DFT results

Compound	Space group	System	Theory	Remark	Result	lab value
cadmoselite (cadmium(II) selenide)	-	under biaxial strain of -2% in the (101̄0) plane	HSE06	-	c 6.946 Å; density ρ 5.584 g cm⁻³; mean nearest-neighbour (NN) spacing 2.643 Å; minimum distance from Cd to its nearest neighbors 2.643 Å; first-shell Cd bond distance (max.) 2.653 Å; (101̄0) out-of-plane strain 2.147 %	unstrained CdSe (cadmoselite, wurtzite type, P63mc): density 5.66 g/cm³ (X-ray density); unstrained CdSe (hexagonal, P63mc): a = 4.3, c = 7.02 Å (single crystal)
Ca₂PdCuN₂	Pmmm, No. 47	-	PBEsol	doubtful: it relaxed to a cell whose proportions differ from the given one's by over 8%	computed band-gap energy 0.0 eV	-
CuInGeS₄	I4̄, No. 82	-	revTPSS	-	computed lowest direct bandgap 1.349 eV	-
Nb₄Co₄Ga₂BiSb	I4̄, No. 82	-	r2SCAN+rVV10	-	V/N 16 Å^3/atom	-
NaPSSe₂	Immm, No. 71	-	r2SCAN+SOC	-	computed lowest direct bandgap 1.328 eV	-
SrMgCuGa	R3m, No. 160	-	HSE06	-	near-Fermi-level density of states (DOS, window half-width ≈ 0.2 eV) 0.538 states/eV per atom	-
Hf₄AgCu	P4/mmm, No. 123	-	PBEsol	without LO-TO splitting	ω_max(Γ) 161 cm-1	-
BeCd₃STe₃	R3m, No. 160	-	PET-OMat-S (machine-learned potential)	without LO-TO splitting	ω_max(Γ) 457 cm-1	-
CuAg	P6̄m2, No. 187	-	LDA	-	V/N 14 Å^3/atom	-
TlK₄CuO₂S	P4/mmm, No. 123	-	HISS+SOC	-	computed lowest direct bandgap 2.508 eV; harmonic mean of the directional hole effective masses 0.544 mₑ; G_VRH 11.62 GPa; E_VRH 30.91 GPa; elastic constant C11 52.06 GPa; elastic constant C12 7.73 GPa	-
Na₄AuIBrCl	P2/m, No. 10	+1.6% strain applied along the [001] axis	PBEsol	-	V/N 27 Å^3/atom	-
K₄H₂ClBr	P2/m, No. 10	under biaxial strain of +3% in the (001) plane	PBEsol	-	computed band-gap energy 3.5 eV	-
calcium dioxide (CaO₂)	Pna2₁, No. 33	biaxially strained by -3% in the (001) plane, cell otherwise fixed	r2SCAN+D3(BJ)-ATM	without LO-TO splitting	ω_max(Γ) 919 cm-1	-
MgZr₂Rh	P4mm, No. 99	-	r2SCAN	-	phonon-limited basal-plane resistivity at 300 K 18.05 μΩ cm; phonon-limited resistivity along the c axis at 300 K 21.88 μΩ cm; dimensionless electron–phonon coupling λel-ph 0.221; electron mean free path (EMFP) at 300 K 11.96 nm	-
HfPt₂S₃Se₃	P3m1, No. 156	-	LDA	doubtful: the gap is so narrow that the bands may be crossed or inverted	computed lowest direct bandgap 0.808 eV	-
zinc(II) oxide (ZnO)	P6₃mc, No. 186	-	HSE06	doubtful: it includes the strain energy of another functional's geometry	formation enthalpy -1.5 eV per atom	ZnO (wurtzite, P63mc): formation enthalpy -83.17 kcal/mol
ordered MgS₀.₄Te₀.₆	I4̄m2, No. 119	shear strain of +3.6% between the [110] and [001] directions	BLYP	-	E_strain 2.698 meV per atom; shear stress τ 0.789 GPa	-
SrAg₂GaGe	I4mm, No. 107	-	r2SCAN+SOC	-	near-Fermi-level density of states (DOS, window half-width ≈ 0.2 eV) 0.369 states/eV per atom	-
magnesium tetraphosphide (MgP₄)	P2₁/c, No. 14	at 2.5 gigapascals	PBEsol	-	V/N 19 Å^3/atom	MgP4 (P21/c) at ambient pressure: volume 19.46 Å³/atom (diffraction)
Ga3AlN3As	Pm	-	PBEsol	-	V/N 14 Å^3/atom	-
SnSi₂	I4₁/amd, No. 141	under biaxial strain of +0.8% in the (110) plane	AM05	-	V/N 25 Å^3/atom	-
KInO₂	P6₃/mmc, No. 194	-	SevenNet-0 (machine-learned potential)	-	elastic constant C44 27.02 GPa; Poisson's ratio (Hill) 0.297; longitudinal wave speed cL in a polycrystal 5.175 km/s; shear sound speed (polycrystalline) 2.778 km/s; elastic Debye temperature θD 373.5 K	-
YWN₃	R3c, No. 161	-2% strain applied along the [112̄0] axis	rev-vdW-DF2	-	E_strain 3.288 meV per atom; axial stress under uniaxial loading (tensile positive) -4.426 GPa	-
NaAgCdSnO₄	I4̄, No. 82	-	SevenNet-l3i5 (machine-learned potential)	-	V/N 17 Å^3/atom	-